With SCAN+rVV10, we obtain for the (10-10) surface plane of potassium chromium disulfide (space group P-3m1) (12.4 Å film) an EA of 2.96 eV.

With RS-DDH, we obtain for Li<sub>2</sub>CsH<sub>3</sub>O<sub>3</sub> (space group P2<sub>1</sub>/m) a calculated widest DOS gap near the Fermi level E<sub>F</sub> of 7.913 eV and a calculated HOMO-LUMO gap of 7.913 eV.

Calculations on a neutral Si vacancy in Ta2TiC2Si (space group I4mm) (30-atom cell) with r²SCAN+SOC yield a DOS within ~0.4 eV of E<sub>F</sub> of 0.368 states/eV per atom.

Calculations on the (0 1 0) surface plane of scandium bismuth selenide ScBiSe<sub>3</sub> (space group P2<sub>1</sub>/m) (7.9 Å film) with HSEsol yield an EA of 4.05 eV.

Calculations on the (1 1 0) surface plane of potassium lithium gallium arsenide K<sub>2</sub>LiGaAs<sub>2</sub> (space group Cmce) (4.8 Å film) with GAM yield an ionization energy of 2.93 eV.

With HSE06, we obtain for a neutral Au vacancy (next to 10 Au) in BaAu11Zn (space group P-1) (26-atom cell, from the pure elements) (remark: doubtful: it includes the strain energy of another functional's geometry) an E<sub>f</sub> of 0.67 eV.

Calculations on the (1 1 0) surface plane of intermetallic Ir<sub>8</sub>Cu (space group I4/mmm) (22.9 Å film) with PBEsol yield an E<sub>vac</sub> − E<sub>F</sub> of 5.68 eV.

With HSE06, we obtain for the (10-10) surface plane of intermetallic Sc<sub>2</sub>RuAl<sub>3</sub> (space group P6<sub>3</sub>/mmc) (9.1 Å film) a DOS within ~0.2 eV of E<sub>F</sub> of 0.489 states/eV per atom.

Calculations on an isolated sheet of Sr<sub>2</sub>SeBr<sub>2</sub> (space group R-3m) (2 layers) with r²SCAN yield a calculated E<sub>gap</sub> of 3.95 eV.

Calculations on a (100) film of Fr2SnI4 (about 9 Å thick (on the ordered crystal's own axes), with Br for the outermost I) with r²SCAN yield a calculated minimum direct band gap of 1.552 eV.

With HSE06@PBE, we obtain for the (0 0 1) surface plane of tetragonal barium tungstate (12.5 Å film) an ionization energy of 8.08 eV.

With PET-MAD-S 1.6 (machine-learned potential), we obtain for Pd<sub>2</sub>GeSi (space group P4mm) a single-crystal elastic constant C44 of 49.46 GPa and a Poisson's ratio (Voigt–Reuss–Hill average) of 0.341.

Calculations on 1:2 ordered perovskite barium magnesium tantalate with MVS yield a calculated widest DOS gap near the Fermi level E<sub>F</sub> of 4.114 eV and a calculated HOMO-LUMO gap of 4.114 eV.

With r²SCAN, we obtain for ZrHfCN (space group P3m1) a unit-cell parameter a of 3.214 angstrom, a lattice parameter c of 11.01 angstrom, a theoretical density of 9.965 g/cm^3, a ⟨d<sub>NN</sub>⟩ of 2.283 angstrom and a minimum interatomic distance of 2.261 angstrom.

When PrVO3 (Pm-3m) is measured, the volume is 11.77 Å³/atom (diffraction). With MS-PBEl, we obtain for the praseodymium vanadium oxide PrVO<sub>3</sub> (space group Pm-3m) (remark: doubtful) a volume per atom of 11.8 Å³/atom.

Calculations on the strontium tin telluride SrSn<sub>2</sub>Te<sub>3</sub> (space group Immm) with BLYP yield a m<sub>e</sub>* of 0.14 m_e.

In experiments on Au (Fm-3m), the volume is 16.88 Å³/atom (293 K, diffraction). With r²SCAN, we obtain for gold (space group C2/m) a volume per atom of 17.6 Å³/atom.

Calculations on the (0001) surface plane of intermetallic NbMo<sub>3</sub> (space group R-3m) (5.5 Å film) with r²SCAN yield a DOS within ~0.2 eV of E<sub>F</sub> of 1.006 states/eV per atom.

With rMS-RPBEl, we obtain for the (0 0 1) surface plane of magnesium rhodium selenide MgRh<sub>4</sub>Se<sub>8</sub> (space group F-43m) (5.2 Å film) (remark: doubtful: it includes the strain energy of another functional's geometry) a surface energy of 0.29 J/m2.

Calculations on intermetallic HfPdAu<sub>2</sub> (space group Pmmn) with r²SCAN yield a ΔE<sub>f</sub> of -0.65 eV atom⁻¹.

Calculations on the (100) surface of LaAgCuGe2 (space group I-4m2) (8.5 Å film) with LDA yield a DOS within ~0.2 eV of E<sub>F</sub> of 0.540 states/eV per atom.

With SOGGA, we obtain for the (11-20) surface plane of yttrium palladium silicide YPd<sub>2</sub>Si (space group P6<sub>3</sub>/mmc) (10.6 Å film) a DOS within ~0.2 eV of E<sub>F</sub> of 0.581 states/eV per atom.

Calculations on the (1 0 1) surface plane of titanium zinc antimonide Ti<sub>5</sub>ZnSb<sub>2</sub> (space group I4/mcm) (4.6 Å film) with PET-OMAD-S (machine-learned potential) yield a surface energy of 1.49 J/m2.

Calculations on the (001) surface of SrIr4Ga2Ge4 (space group I-42m) (13.4 Å film) with OFR2 yield a DOS within ~0.2 eV of E<sub>F</sub> of 0.374 states/eV per atom.

Experiment gives CdSe (P63mc) a bulk modulus of 53 GPa. With PBEsol, we obtain for wurtzite cadmium selenide (space group P6<sub>3</sub>mc) a compression modulus of 52 GPa.

With EAM (force field), we obtain for intermetallic Co<sub>2</sub>Pt<sub>2</sub>Cu (space group Imm2) (remark: without LO-TO splitting) a highest optical phonon frequency at Γ of 264 cm-1.

With HSE06, we obtain for Co<sub>Ni</sub> in copper nickel iridium sulfide CuNiIrS<sub>4</sub> (space group Imma) (1 in 4) a DOS within ~0.4 eV of E<sub>F</sub> of 0.318 states/eV per atom.

With N12, we obtain for the (1 1 0) surface plane of intermetallic Co<sub>2</sub>ZnAl<sub>3</sub> (space group P4/mmm) (8.1 Å film) a magnetization M of 0.14 μ_B/atom.

Calculations on vanadium incorporated on the Y sublattice in calcium yttrium oxide CaY<sub>2</sub>O<sub>4</sub> (space group Cmcm) (1 in 8) with r²SCAN+D3(BJ) yield a M<sub>tot</sub> per cell of 2 Bohr magnetons and a highest spin moment of any atom of 1.599 Bohr magnetons.

With TM, we obtain for the (100) surface of SrCoRuGe2 (space group I-4m2) (8.2 Å film) (remark: doubtful: it includes the strain energy of another functional's geometry) a surface energy of 1.70 J/m2.

Calculations on the (100) surface of V2RhGa (space group I4/mmm) (6.2 Å film) with HSEsol yield a calculated E<sub>gap</sub> of 0.00 eV.

Calculations on the cesium magnesium thallium chloride CsMgTlCl<sub>6</sub> (space group P312) with HISS yield a calculated widest DOS gap near the Fermi level E<sub>F</sub> of 4.453 eV and a calculated HOMO-LUMO gap of 4.453 eV.